monoclinic Cr₃MoNbC₂ (Cm, No. 8), -2% [001] uniaxial strain by r2SCAN => unit cell dimension a 8.580 Å, b 2.939 Å, lattice constant c 6.503 Å, calculated density 8.210 g cm⁻³, average nearest-neighbour interatomic distance 2.130 Å, d_min(Cr–first shell) 2.038 Å
ordered NbS₁.₅Te₀.₅, atomically thin sheet, uniaxial strain of -1.6% parallel to the shortest primitive vector by r2SCAN => unit cell dimension a 3.383 Å, b 5.979 Å, average nearest-neighbour interatomic distance 2.522 Å, height difference Δz between the highest and lowest atoms 3.532 Å, d_min(S–first shell) 2.450 Å, maximum distance from S to its first-shell neighbors 2.502 Å
monoclinic In₄CuAg₂ (C2/m, No. 12), under an applied pressure of 3 GPa by r²SCAN-L => calculated energy gap 0.00 eV
Ag2ZnO4 (I41/a) by PBEsol => formation energy -0.40 eV atom⁻¹
Ag6Si (P4/mmm) by BEEF-vdW => K0 75 GPa
rhombohedral Ni₂IrSi₄ (R3̄m, No. 166) by SCAN+rVV10 => formation energy -0.48 eV atom⁻¹
trigonal Mg₂GeS₄ (P3̄m1, No. 164) by r2SCAN => hole conductivity effective mass (directional harmonic mean) 2.099 m0, Hill-averaged shear modulus GH 29.17 GPa, modulus of elasticity (Hill average) 74.80 GPa, single-crystal elastic constant C11 85.08 GPa, single-crystal elastic constant C12 40.73 GPa
tetragonal ordered Ga₀.₈Al₀.₂P (I4̄m2, No. 119), under an applied pressure of 1.5 GPa by GFN1-xTB (tight binding) => atomic volume 21.8 A^3/atom
tetragonal ZnRh₅Co₄ (P4/mmm, No. 123), +2% [100] uniaxial strain by PBEsol => electronic DOS in a window of about ±0.2 eV centered on the Fermi energy 1.513 states/eV per atom, spin polarization near the Fermi level -1.84 %, maximum local spin moment 1.632 Bohr magnetons, E(ε) − E(0) 3.575 meV per atom, uniaxial stress (tension positive) 4.821 GPa
trigonal NiRbO₆I (P312, No. 149), under an applied pressure of 4.5 GPa by HSE06 => calculated energy gap 3.33 eV
orthorhombic Zr₂MgCaO₆ (Pmn2₁, No. 31) by MACE-MPA-0 (machine-learned potential) => atomic volume 12.7 A^3/atom
MgCd2SnO4 (Imm2) by r2SCAN => maximum distance from Mg to its first-shell neighbors 2.006 Å
rhombohedral selenium (R3̄m, No. 166), under an applied pressure of 4 GPa by PBEsol+D3(BJ) => atomic volume 20.5 A^3/atom [experiment: Se (P21/c) at ambient pressure: volume 29.25 Å³/atom (150 K, diffraction)]
monoclinic Pd₅Ru (C2/m, No. 12), +1.6% [100] uniaxial strain, lateral dimensions fixed by r2SCAN => electronic DOS in a window of about ±0.2 eV centered on the Fermi energy 1.573 states/eV per atom, E(ε) − E(0) 3.688 meV per atom, uniaxial stress (tension positive) 4.895 GPa
tetragonal C₈H₃₂N₄O₁₆P₄ (I4̄, No. 82), under an applied pressure of 2 GPa by DD-r²SCANH => calculated minimum vertical band gap 10.21 eV
orthorhombic Ag₆CuCo₅ (Cmmm, No. 65) by HSE06 => atomic volume 15.4 A^3/atom
tetragonal W₇Ge (I4/mmm, No. 139) by PET-OMat-S (machine-learned potential) => lowest q = 0 optical phonon frequency ν_opt (minus sign if imaginary) 90.89 cm⁻¹
cubic InCuPd₄ (F4̄3m, No. 216), constrained to the Ni₄CuIn lattice by MS-PBEl => electronic DOS in a window of about ±0.2 eV centered on the Fermi energy 0.387 states/eV per atom
rhombohedral AgCS₃ (R3̄c, No. 167) by r2SCAN => formation energy 0.18 eV atom⁻¹
Co7Si (Fm-3m) by PBEsol => magnetic moment per atom 1.15 μB/atom
tetragonal Pd₉Mn₂Zr (P4/mmm, No. 123), +1.2% [100] uniaxial strain by PBEsol => electronic DOS in a window of about ±0.4 eV centered on the Fermi energy 0.743 states/eV per atom, spin polarization near the Fermi level 10.71 %, maximum local spin moment 3.819 Bohr magnetons, E(ε) − E(0) 0.834 meV per atom, uniaxial stress (tension positive) 1.566 GPa
tetragonal GaKSe₂ (I4̄2d, No. 122) by LDA => calculated minimum vertical band gap 1.680 eV
4H-silicon carbide, initial space group P63mc by Tersoff (force field) => atomic volume 10.1 A^3/atom [experiment: SiC (R3m): volume 10.35 Å³/atom (diffraction)]
BaPbRhGe2 (I4mm) by PBEsol => atomic volume 23.1 A^3/atom
orthorhombic BiAsTe (Pnma, No. 62) by r2SCAN (remark: doubtful) => hole conductivity effective mass (directional harmonic mean) 0.205 m0
tetragonal WNa₄O₅ (I4, No. 79) by PBEsol => lowest q = 0 optical phonon frequency ν_opt (minus sign if imaginary) 142.3 cm⁻¹, average high-frequency dielectric constant 3.219, static refractive index n(0) averaged over directions 1.794, Δn (ne − no) -0.102
orthorhombic MnRuIrMgC (Pmmm, No. 47) by PBEsol (remark: not the ground state; without LO-TO splitting) => maximum zone-center phonon frequency (no LO-TO splitting) 599 cm⁻¹
MnTiO₃-II by r2SCAN => unit cell dimension a 5.175 Å, lattice constant c 13.81 Å, calculated density 4.691 g cm⁻³, average nearest-neighbour interatomic distance 1.916 Å, d_min(Mn–first shell) 2.095 Å, maximum distance from Mn to its first-shell neighbors 2.243 Å [experiment: a = 5.205, c = 13.699 Å (II, 298 K), density 4.68 g/cm³ (LiNbO3 structure (MnTiO3-II))]
tetragonal CdSrNa₂Sb₂ (P4̄m2, No. 115) by DD-PBE0 => calculated energy gap 0.84 eV
trigonal Zn₅SnTe₆ (P3m1, No. 156) by r2SCAN => conduction-band effective mass 0.69 m0
Ta2Cd (I4/mmm) by WC => atomic volume 18.5 A^3/atom
tetragonal RhLa₃S₂ (I4/mmm, No. 139) by HSEsol+SOC (remark: doubtful) => electronic DOS in a window of about ±0.2 eV centered on the Fermi energy 0.612 states/eV per atom